DFT results

According to PBE, In6Al5GaP10As2 (No. 1) has a calculated electronic band gap of 1.1 eV. According to LAK, antiperovskite Sr3PbO (Pm-3m) has a calculated electronic band gap of 0.0 eV. According to r2SCAN, a sheet of vanadium sulfide (VS2) (No. 166) (N = 3 layers) has a calculated electronic band gap of 0.0 eV. According to HSE06@PBE, the (11-20) surface of cadmium zinc selenide (CdZnSe2) (No. 156) (8.3 Å thick layer) has a calculated electronic band gap of 2.7 eV. As measured, bulk CdZnSe2 (alloy, F-43m) has a band gap of 2.1 eV (experimental value quoted from Adachi's 2009 compilation). At the r2SCAN level, GaInAsSb (No. 156) shows a calculated electronic band gap of 0.2 eV. At the PW91 level, the (11-20) surface of wurtzite MgSe (P63mc) (4.2 Å film) shows a calculated electronic band gap of 3.2 eV. When bulk MgSe (zincblende, F-43m) is measured, the band gap is 4.0 eV. According to vdW-DF-cx, the (001) surface of rock-salt NaCl (5.6 Å thick layer) has a calculated electronic band gap of 5.4 eV. Experimentally, bulk NaCl (Fm-3m) has a band gap of 8.6 eV (298 K). According to LDA, a sheet of Ge2SSe (Pmc21) (1 layer) has a calculated electronic band gap of 1.3 eV. In the lab, bulk Ge2SSe (alloy, Pnma) shows a band gap of 1.38 eV (polarised absorption and photoreflectance). At the PBE0@PBE level, Li2ZnSiGeO6 (No. 3) shows a calculated electronic band gap of 6.1 eV. According to revPBE, alpha-CaF2 has a calculated electronic band gap of 7.2 eV. Experiment gives it a band gap of 12.6 eV. According to PBE, chalcopyrite ZnSnP2 (No. 122) has a calculated electronic band gap of 0.7 eV. Experiment gives it a band gap of 1.66 eV. At the PBE+D3 level, Na2Bi2SeS3 (No. 44) (remark: doubtful: the k-points may have missed a band edge, or a crossing of bands) shows a calculated electronic band gap of 0.6 eV. At the PBEsol level, PbFCl-type LaOCl shows a calculated electronic band gap of 4.0 eV. At the LDA level, the (100) surface of ZrTiO4 (P21) (4.8 Å film) shows a calculated electronic band gap of 2.8 eV. Experimentally, bulk ZrTiO4 (alloy, Pbcn) has a band gap of 3.65 eV (diffuse reflectance at room temperature). According to PBEsol, HfZr3Si4S4 (I4mm) has a calculated electronic band gap of 0.0 eV. At the LDA level, BaCaPd4As4 (I4/mmm) shows a calculated electronic band gap of 0.0 eV. At the HSE06@PBE level, the (0001) surface of beta-Ge3N4 (No. 176) (4.7 Å thick layer) shows a calculated electronic band gap of 1.3 eV. According to PBE, SnSi3Ge4 (No. 215) has a calculated electronic band gap of 0.2 eV. At the revPBE level, Au3In intermetallic (No. 59) shows a calculated electronic band gap of 0.0 eV. At the r2SCAN level, a sheet of 3R-WS2 (1-layer-thick film) shows a calculated electronic band gap of 2.1 eV. As measured, WS2 (R3m) has an optical gap of 2.0 eV (nanostructure, 1 layer, 295 K, photoluminescence). At the HSE06@PBE level, the (11-20) surface of gallium aluminum nitride (GaAl3N4) (No. 156) (4.7 Å thick layer) shows a calculated electronic band gap of 3.0 eV. Measurements on Al0.75Ga0.25N (alloy, wurtzite, P63mc) find a band gap of 5.25 eV (film, 300 K, deep-UV photoluminescence). At the HSE06 level, scandium indium gallium nitride (Sc2InGaN4) (No. 11) shows a calculated electronic band gap of 2.6 eV. According to PBEsol+D3(BJ), gamma-AlH3 has a calculated electronic band gap of 2.8 eV. When AlH3 (R-3c) is measured, the optical gap is 3.72 eV (powder, UV-vis diffuse reflectance absorption edge). At the PBE level, the (100) surface of tungsten molybdenum silicide (WMoSi4) (No. 12) (4.1 Å thick layer) shows a calculated electronic band gap of 0.0 eV. According to PBE+D3(BJ), the (100) surface of MgZn2S2Se (No. 119) (4.0 Å thick layer) has a calculated electronic band gap of 2.9 eV. According to PBE, the (11-20) surface of ferroelectric LiNbO3 (5.2 Å thick layer) has a calculated electronic band gap of 3.6 eV. Experiment gives bulk LiNbO3 (R3c) an optical gap of 3.7 eV (298 K). At the GW (G₀W₀@PBE) level, In3AsP2 (Cmc21) shows a calculated electronic band gap of 0.9 eV. According to PBE, the (110) surface of PtPdZn2 intermetallic (No. 47) (4.4 Å thick layer) has a calculated electronic band gap of 0.0 eV. At the LDA level, the (100) surface of t-ZrO2 (7.1 Å thick layer) shows a calculated electronic band gap of 3.5 eV. As measured, bulk ZrO2 (tetragonal, P42/nmc) has a band gap of 5.8 eV. According to PBEsol, the (11-20) surface of Pb4S3Se (R-3m) (6.3 Å film) has a calculated electronic band gap of 0.0 eV. According to r2SCAN, spinel MgRh2O4 has a calculated electronic band gap of 1.5 eV. According to r2SCAN+rVV10, the (0001) surface of In (No. 194) (5.5 Å thick layer) has a calculated electronic band gap of 0.0 eV. Measurements on bulk In (I4/mmm) find a band gap of 0 eV (a metal, no gap).